Simulation summary

Crystal  Symmetry  System  measured  Method  Remark  Result
NiCuAl₂  R3m  -  -  PBEsol  -  volume 13.1 Å³ per atom
ScZr₁₂Al₃  P4/mmm  neutral Va_Zr center (site 4 of 5), 32 atoms per supercell, pure elements as reference  -  HSE06  doubtful: it includes the strain energy of another functional's geometry  formation energy 2.37 eV
Hf₃Ir₂PdZnIn₂  Amm2  -  -  PBEsol  -  volume 17.6 Å³ per atom
BaFeRhAs2  I-4m2  -  -  SevenNet-0 (machine-learned potential)  -  shear modulus (Hill average) 21.45 GPa; Young's modulus (Hill average) 57.10 GPa; elastic constant C11 109.7 GPa; elastic constant C12 46.76 GPa; elastic constant C13 40.63 GPa; elastic constant C33 59.76 GPa
Pb7S6Te  R-3m  Se substituting for Te, 1 in 4  -  HSE06  -  calculated widest gap near the Fermi level 0.769 eV; calculated gap between filled and empty levels 0.769 eV
HfPtGe  P31m  -  -  OFR2  doubtful: the cell's symmetry or starting geometry may have kept it from a lower structure  density of states within about 0.4 eV of the Fermi level 0.393 states/eV per atom
SrCa2Ga2  P4/mbm  -  -  MACE-MPA-0 (machine-learned potential)  doubtful: it relaxed to a cell whose proportions differ from the given one's by over 8%  bulk modulus 29 GPa
AgNiO₂  C2/c  (001) facet, film 9.9 angstroms in thickness  -  r2SCAN  -  surface energy 0.67 J/m²
ScPdGa₄  P2₁/m  neutral Pd_Ga center (6-fold site), 24-atom simulation cell  -  r2SCAN+SOC  -  density of states within about 0.4 eV of the Fermi level 0.317 states/eV per atom
NaAlI₄  I4̄  Ga_Al center, 1/8 substitution  -  HSE06  doubtful  lattice constant c 11.12 Å
TaB  Fm3̄m  -  TaB (Cmcm): volume 11.21 Å³/atom (diffraction)  MS-PBEl  -  volume 12.0 Å³ per atom
SnPtS3Se  Cm  neutral Sn-on-Pt antisite, 36-atom cell  -  vdW-DF-cx  -  calculated widest gap near the Fermi level 0.610 eV; calculated gap between filled and empty levels 0.610 eV
4H(a)-TaSe₂  -  ultrathin sheet, 1 monolayer  -  LDA  doubtful: it includes the strain energy of another functional's geometry  formation energy -0.74 eV per atom
Cd₅Zn₂Se₃Te₄  R3m  neutral Va_Cd center (site 1 of 5), 42-atom simulation cell  -  r2SCAN  -  mean outward shift of the defect site's first shell of neighbours -0.124 Å; largest shift of a host atom 0.186 Å
V₃B₂  P4/mbm  Co_V center (12-fold site), 1/18 substitution  -  r2SCAN  -  substitution energy 0.59 eV
WMo  P4/nmm  -  -  PBEsol  -  calculated band gap 0.00 eV
AlSiP₃  Pnma  (001) facet, film 12.1 angstroms in thickness  -  PBEsol  -  ionization potential 5.11 eV
Rh₂Pd  P3̄m1  neutral Bᵢ center, 27-atom cell, Pd-rich growth conditions  -  HSE06  doubtful: it includes the strain energy of another functional's geometry  formation energy -0.95 eV
Au₃Sb₂  R3̄m  (112̄0) facet, film 7.9 angstroms in thickness  -  LDA  -  density of states within about 0.2 eV of the Fermi level 0.546 states/eV per atom
Co₅Cu₂  R3̄m  (112̄0) facet, film 6.2 angstroms in thickness  -  BEEF-vdW  -  density of states within about 0.2 eV of the Fermi level 1.004 states/eV per atom; spin polarisation near the Fermi level -70.25 %; largest spin moment on one atom 1.854 μB
BaTa2Se6  C2/m  -  -  optB88-vdW  doubtful  mean electron effective mass 0.77 electron masses
ScAuZn  P-62m  -  -  r2SCAN+D3(BJ)+SOC  doubtful: it includes the strain energy of another functional's geometry  formation energy -0.71 eV per atom
FeSi₄P₄  P1  -  -  HSE06  -  volume 15.7 Å³ per atom
Zn₂Si₃₃C₃₅  R3  two solute atoms far from each other  -  r2SCAN  doubtful: the moment doesn't fit the electron count, so bands are partly filled on this k-mesh  net spin moment of the cell 3.853 μB; largest spin moment on one atom 0.235 μB
MoSiC₂  P1  -  -  OFR2  -  density of states within about 0.4 eV of the Fermi level 0.375 states/eV per atom
BeCdSSe  P3m1  (112̄0) facet, film 5.7 angstroms in thickness  -  PBEsol+D3(BJ)  doubtful: it includes the strain energy of another functional's geometry  surface energy 0.59 J/m²
AuCoS₂  R3̄m  (101̄0) facet, film 3.8 angstroms in thickness  -  PBEsol  -  largest spin moment on one atom 0.462 μB
Ti4N  Cmmm  neutral Ti vacancy (15-fold site), 30-atom cell, Ti-rich  -  AM05  doubtful: it includes the strain energy of another functional's geometry  formation energy 4.14 eV
CaLa5Au6  C2/m  neutral Au vacancy (next to 6 Au, 2 Ca and 6 La), 24-atom cell  -  r2SCAN+SOC  -  density of states within about 0.4 eV of the Fermi level 0.792 states/eV per atom
Fe₂Pt₅Ni₃  P4/mmm  -  -  PET-OMat-S (machine-learned potential)  -  shear modulus (Hill average) 84.34 GPa; Young's modulus (Hill average) 214.7 GPa; elastic constant C11 302.8 GPa; elastic constant C12 59.09 GPa; elastic constant C13 117.3 GPa; elastic constant C33 225.6 GPa
TiPdZn₂  F4̄3m  -  -  r2SCAN  -  lattice constant a 6.142 Å
Cd₇HgS₄Se₄  P1  neutral Va_Se center (site 2 of 4), 32 atoms per supercell, pure elements as reference  -  r2SCAN  -  formation energy 3.01 eV